DFT results

## Ga3Al2P4As (Imm2)
SevenNet-l3i5 (machine-learned potential) results
formation enthalpy: -0.50 eV atom⁻¹

## orthorhombic Ba2Ge(0 1 0) surface (Pnma, No. 62), d_slab = 10.9 Å
GGA-PBE results
nearest-neighbor distance averaged over all atoms: 3.294 Å
vertical distance between the film's topmost and bottommost nuclei: 9.054 Å
minimum nearest-neighbour distance: 3.248 Å

## Ge5C3 (Cm)
GGA-PBEsol results
cell volume per atom: 14.4 Å³ per atom

## hexagonal Ca4Sb2Se(11-20) surface (P-6m2, No. 187), d_slab = 12.4 Å
HSE results
E_vac − E_CBM: 2.46 eV

## monoclinic Ba2HfO12Sc4Zr (Pm, No. 6)
GGA-PBE results
theoretical energy gap: 3.45 eV

## monoclinic NbO5Ta (P2/m, No. 10), N_O (site 6 of 6), 10% N substitution
HSE results
remark: doubtful: the moment doesn't fit the electron count, so bands are partly filled on this k-mesh
theoretical widest gap in the density of states around EF: 0.731 eV
theoretical HOMO-LUMO gap: 0.000 eV
net spin magnetic moment per cell: 0.500 μB
largest local magnetic moment (spin contribution): 0.305 μB

## hcp magnesium
PET-MAD-S 1.6 (machine-learned potential) results
cell volume per atom: 22.8 Å³ per atom
experimental value: volume 23.79 Å³/atom (diffraction)

## monoclinic HfS2Se2Ta (Pm, No. 6), 2D form, 1-layer
PBE+D3(BJ) results
nearest-neighbor distance averaged over all atoms: 2.532 Å
vertical height h between the lowest and highest atoms: 3.156 Å
a-axis lattice constant: 3.517 Å
lattice parameter b: 6.119 Å

## eta2-AlCu (C2/m), Sn substituting for Al (next to 6 Al and 6 Cu), 20% Sn
GGA-PBEsol results
density of states within about 0.4 eV of the Fermi energy: 0.249 states/eV per atom

## rhombohedral scandium oxide (R-3c, No. 167)
GGA-PBEsol results
formation enthalpy: -3.63 eV atom⁻¹
experimental value: Sc2O3 (cubic, Ia-3): formation enthalpy -1909 kJ/mol

## Sr3CrN3 (P63/m)
r²SCAN results
density of states within about 0.4 eV of the Fermi energy: 0.259 states/eV per atom

## tistarite (titanium(III) oxide)
GGA-PBE results
formation enthalpy: -2.87 eV atom⁻¹
experimental value: formation enthalpy -1518 kJ/mol (298 K)

## copper, (0001)-oriented film, roughly 8 angstroms thick
r²SCAN results
density of states within about 0.2 eV of the Fermi energy: 0.344 states/eV per atom

## hexagonal Au2BiIn(11-20) surface (P-6m2, No. 187), d_slab = 8.8 Å
GGA-PBEsol results
electron work function: 4.31 eV

## Bh-ordered CoPt(11-20) surface, d_slab = 5.4 Å
GGA-PBEsol results
nearest-neighbor distance averaged over all atoms: 2.439 Å
vertical distance between the film's topmost and bottommost nuclei: 3.989 Å
minimum nearest-neighbour distance: 2.371 Å

## epsilon-indium monoselenide, neutral H_i, -2% biaxial (0001) strain, 32-atom supercell, In-rich conditions
PET-OMat-S+D3(BJ) (machine-learned potential) results
defect formation energy: 0.95 eV

## monoclinic AlN6Sc5(1 0 0) surface (C2/m, No. 12), d_slab = 6.7 Å
GGA-PBE results
E_surf: 1.05 J/m²

## rhombohedral GeMg2O6Sn (R3, No. 146), Ga_Ge, 1/4 substitution
SevenNet-l3i5 (machine-learned potential) results
substitution energy E_sub: 0.57 eV

## InBNP (P3m1)
GGA-PBE results
formation enthalpy: -0.11 eV atom⁻¹

## orthorhombic Ge2HfSi2Ti (F222, No. 22)
r²SCAN results
density of states within about 0.2 eV of the Fermi energy: 0.330 states/eV per atom

## β-K2SO4-type barium orthosilicate
GGA-PBEsol results
formation enthalpy: -3.08 eV atom⁻¹
experimental value: formation enthalpy -549.03 kcal/mol (298 K)

## orthorhombic Cl3CoNa (Cmcm, No. 63), Pb_Na, 1/6 substitution
LDA results
net spin magnetic moment per cell: 17 μB
largest local magnetic moment (spin contribution): 2.310 μB

## trigonal In4SSe2Te (P3m1, No. 156), neutral Se_Te (site 2 of 2), supercell of 48 atoms
PBE+D3(BJ) results
average outward movement of the atoms coordinating the defect site: -0.081 Å
maximum host-atom displacement: 0.081 Å

## trigonal ordered CdS0.5Te0.5 (P3m1, No. 156)
GGA-PBEsol results
a-axis lattice constant: 4.355 Å
c-axis length: 7.160 Å
density: 5.430 g cm⁻³
nearest-neighbor distance averaged over all atoms: 2.601 Å
mean interatomic distance between sulfur and its 4 nearest neighbouring atoms: 2.582 Å

## trigonal HfSSe3Sn (P3m1, No. 156)
r²SCAN+D3(BJ) results
a-axis lattice constant: 3.745 Å
c-axis length: 12.27 Å

## hexagonal AlAu2Mg (P63/mmc, No. 194)
EAM (force field) results
remark: without LO-TO splitting
highest Γ-point phonon frequency: 295 cm^-1

## hexagonal GePd3Pt3Si2 (P-6, No. 174)
PET-OMat-S (machine-learned potential) results
arithmetic mean of the Voigt and Reuss shear moduli: 51.76 GPa
Hill-averaged Young's modulus: 141.8 GPa
largest normal-mode wavenumber at the simulation cell's Brillouin-zone center: 353.0 cm^-1
mixing energy relative to PtPdSi and PtPdGe in the P-62m structure: -10.71 meV atom⁻¹

## monoclinic CGe5Si6 (Cm, No. 8), Al_Si (site 3 of 6), 1/18 substitution
LDA results
density of states within about 0.4 eV of the Fermi energy: 0.117 states/eV per atom

## cesium tin(IV) iodide double perovskite(1 1 1) surface, d_slab = 13.9 Å
GGA-PBEsol results
E_vac − E_CBM: 5.30 eV

## hexagonal C2HgPbTi4 (P-6m2, No. 187), neutral Hg_Pb, supercell of 32 atoms
r²SCAN+SOC results
density of states within about 0.4 eV of the Fermi energy: 0.446 states/eV per atom

## monoclinic GeHfSi3Ti (C2, No. 5)
LDA results
density of states within about 0.4 eV of the Fermi energy: 0.359 states/eV per atom

## CrAsBr (R3m, #160), neutral arsenic-on-bromine antisite defect (site 1 of 2), cell size N_atoms = 24
GGA-PBEsol results
average outward movement of the atoms coordinating the defect site: -0.225 Å
maximum host-atom displacement: 0.228 Å